Simulation summary

B2GP-PLYP-D3(BJ)//ωB97X-D3(BJ) predicts that cleavage of the SnBr2–F bond in gas-phase SnFBr2 (remark: not checked against measurements) has a bond dissociation energy at 0 K of 2.88 eV.
RPBE//rev-vdW-DF2 gives the (101) surface of IrSi (Pnma) (outer planes as cut: Si/Si/Si/Ir2 at depths of 0.0/1.0/1.5/1.7 Å, axes: 5.6 × 3.3 × 6.3 Å) (remark: not checked against measurements) a work function of 4.86 eV. In the lab, IrSi (Pnma) shows a work function of 5.08 eV (photoemission in UHV).
DFT-r2SCAN gives Li/B co-substituted wurtzite ZnO with cation-site fractions of 25% Li and 25% B (σ = 0, single SQS configuration, Zn24Li12B12O48) (remark: the same calculation in r2SCAN+rVV10 missed its lab check) an optical permittivity perpendicular to c of 3.33 and an optical permittivity along c of 3.36.
vdW-DF2 predicts that atomic S adsorbed on Ir(111), with a quarter layer of O in fcc hollows (2×2) (0.98/nm² coverage) (remark: not checked against measurements) has an adsorption energy (negative if bound) of -3.90 eV.
r2SCAN-D4//ωB97X-D3(BJ) gives the gas-phase oxidative addition Rh(EtCp) + Si2H6 → Rh(EtCp)(SiH3)2 (remark: the same calculation in ωB97M-V missed its lab check on transition metals' reaction enthalpies; a species has a lower, rearranged form) a reaction enthalpy at 298 K of -257.0 kJ/mol.
DFT-r2SCAN gives an O atom (bonded to 1 In and 2 Ga; 2.94 Å from the defect) at interstitial H (charge -1; as a hydroxyl; nearest metals Ga at 2.4 Å, Ga at 2.5 Å, In at 2.7 Å, Ga at 2.8 Å and In at 3.0 Å) in amorphous In-Ga oxide (In:Ga = 3:1) (remark: such values missed their lab check; a learned potential made the glass; it may ionize in a larger cell; metals trap two of the electrons, and in HSE06 such forms are almost never as stable as charge +1; includes a lasting rearrangement of the glass) a quadrupole coupling C_Q of ¹⁷O of 5.19 MHz and a field-gradient asymmetry η of 0.14.
rev-vdW-DF2 gives the reaction cyclo[CH(SiCl2)CHCHCHCH]* → (Cp)* + SiCl2* on Si-terminated C49-TiSi2(021) (axes a < c < b) a Si-C distance in the transition state (breaking bond) of 2.38 Å, a magnitude of the transition state's imaginary frequency (rigid slab) of 172 cm-1, a net Bader charge on the adsorbate in the transition state of -0.81 e and a zero-point correction to the forward barrier of -0.04 eV.
DFT-r2SCAN gives amorphous Ga2O3 with one O atom replaced by N (for EF at the conduction band minimum and ½N2 and ½O2 reservoirs, at the oxygen site formerly bound to gallium at 1.82, 1.91 and 1.95 Å) (remark: a learned potential made the glass; not checked against measurements, and a related check on crystals missed; one site in one model) a formation energy (charge +1) of 6.19 eV and a formation energy (charge -1) of 3.99 eV.